First-principles data

r2SCAN meta-GGA predicts that C2 Ta3 (R-3m) has a mean atomic volume of 12.7 A^3/atom.
r2SCAN+rVV10 gives Bi6 O12 Ta1 (R-3) a mean atomic volume of 15.1 A^3/atom.
r2SCAN meta-GGA gives UNi4P2 (P42/mnm) a mean atomic volume of 12.8 A^3/atom.
r2SCAN+rVV10 predicts that Sb2AsTe (P-3m1) has a mean atomic volume of 29.0 A^3/atom.
r2SCAN meta-GGA gives K3 Se5 (P1) a mean atomic volume of 33.3 A^3/atom.
HSE06 hybrid DFT predicts that ordered CuIn0.5Ga0.5Te2 (I-4) has a mean atomic volume of 29.1 A^3/atom.
r2SCAN meta-GGA gives Pr3Co13B2 (P6/mmm) a mean atomic volume of 13.4 A^3/atom.
HSE06 hybrid DFT predicts that Ba3 Lu2 O6 (Cmce) has a mean atomic volume of 18.1 A^3/atom.
r2SCAN meta-GGA predicts that Ba3 Mo1 O6 (R-3) has a mean atomic volume of 18.4 A^3/atom.
r2SCAN meta-GGA gives half-Heusler ZrIrAs a mean atomic volume of 19.1 A^3/atom.
r2SCAN meta-GGA predicts that Ac1 Ir3 Zn2 (P6/mmm) has a mean atomic volume of 17.9 A^3/atom.
r2SCAN+rVV10 gives In1 Pr4 Te3 (Pm-3m) a mean atomic volume of 32.8 A^3/atom.
r2SCAN meta-GGA predicts that Al1 Nb1 Tc1 (P4/nmm) has a mean atomic volume of 15.4 A^3/atom.
HSE06+D3 predicts that BiSbTe3 (Pnma) has a mean atomic volume of 31.2 A^3/atom.
r2SCAN meta-GGA predicts that Cu3Ge (Pm-3m) has a mean atomic volume of 12.4 A^3/atom.
r2SCAN meta-GGA predicts that Ta1 Ti1 (P2_1/m) has a mean atomic volume of 17.6 A^3/atom.
r2SCAN meta-GGA predicts that Al2 O6 W1 (P4_2/mnm) has a mean atomic volume of 9.6 A^3/atom.
r2SCAN meta-GGA predicts that Co1 Cu3 Y4 (Pmm2) has a mean atomic volume of 21.2 A^3/atom.
r2SCAN+U gives Cr1 Mg1 O8 P2 Sr1 (P-1) a mean atomic volume of 11.9 A^3/atom.
r2SCAN meta-GGA gives Li1 Se2 Y1 (R-3m) a mean atomic volume of 23.2 A^3/atom.
r2SCAN meta-GGA gives Sc3 Te4 (I4/mmm) a mean atomic volume of 28.4 A^3/atom.
r2SCAN+rVV10 predicts that chalcopyrite-type CuPN2 has a mean atomic volume of 9.5 A^3/atom.
HSE06 hybrid DFT gives Ba1 Ge4 O9 (P321) a mean atomic volume of 13.3 A^3/atom. In the lab, Ba1 Ge4 O9 (P3) shows a volume of 13.17 Å³/atom (diffraction).
r2SCAN meta-GGA predicts that sigma-phase Ta2Al has a mean atomic volume of 17.0 A^3/atom.